Calculated properties

formula	space group	case	experimental value	theory	remark	result
KCrAs2S7	C2, #5	biaxial ε∥ = +2.4%, (001) plane	-	PBE	-	maximum site-projected spin moment 2.549 Bohr magnetons
LiYO2	I41/amd, #141	lattice fixed to that of LiInO2	-	PBEsol	-	electron effective mass 0.77 m0
gallium(II) sulfide	-	two-dimensional crystal, ε_biax = +1.5% in plane	-	CHGNet 0.3.0 (machine-learned potential)	-	lowest zone-center optical phonon frequency (negative if imaginary) 28.55 cm-1
MgZn4S5	I-4m2, #119	-	-	LDA	doubtful; without LO-TO splitting	highest optical phonon frequency at Γ 430 cm-1
monoclinic aluminum niobate	-	-	a = 12.156, b = 3.735, c = 6.489 Å (X-ray powder diffraction, on the paper's own axes)	PBE	-	lattice constant a 12.24 Å; lattice parameter b 3.789 Å; lattice parameter c 6.536 Å; density ρ 4.230 g/cm^3; average distance from each atom to its closest neighbor 1.871 Å; β (conventional cell) 107.8 deg
LiF	Fm-3m	-	volume = 8.17 Å³/atom (diffraction)	WC	-	volume 8 Å³/atom
TiGaCl6	R3, #146	-	-	rVV10	-	magnetic moment per atom 0.1 μB/atom
Hf2WRuN4	Pmmm	-	-	PET-OMat-S (machine-learned potential)	-	ΔEf -0.7 eV/atom
NbMoTe4	-	two-dimensional crystal	-	PBE	-	density of states within about 0.2 eV of the Fermi energy 0.739 states/eV per atom; average two-dimensional elastic modulus E2D 55.14 N/m
Pt2CoNi2Al5	C2/m, #12	uniaxial strain ε = -0.8% along [010]	-	PET-OMat-S (machine-learned potential)	-	E_strain 0.314 meV per atom; applied uniaxial stress (σ > 0 for tension) -0.985 GPa
Ti4Co7Ge3Si3	R3m, #160	under an applied pressure of 8 GPa	-	MACE-MPA-0 (machine-learned potential)	-	volume 12 Å³/atom
fluorite-type cobalt disilicide	Fm-3m, #225	-	-	PBEsol	without LO-TO splitting	highest optical phonon frequency at Γ 344 cm-1
SnSiGe2	R3m, #160	uniaxial strain ε = +0.8% along [0001]	-	PBE	-	lattice constant a 4.167 Å; lattice parameter c 20.70 Å; density ρ 4.675 g/cm^3; average distance from each atom to its closest neighbor 2.496 Å; shortest bond length from Ge to its first coordination sphere 2.424 Å; distance from germanium to the furthest atom in its first coordination sphere 2.702 Å
cadmium chloride	R-3m, #166	biaxial ε∥ = +4.5%, (0001) plane	unstrained CdCl2 (R-3m): volume = 24.94 Å³/atom (diffraction)	PET-OMat-S+D3(BJ) (machine-learned potential)	-	volume 26 Å³/atom
Sr2CuCoO6	P4/mmm	-	-	PBE	-	magnetic moment per atom 0.3 μB/atom
Ga2SeS	P-6m2, #187	uniaxial strain ε = -1.6% along [11-20]	-	PBE+D3(BJ)	-	volume 23 Å³/atom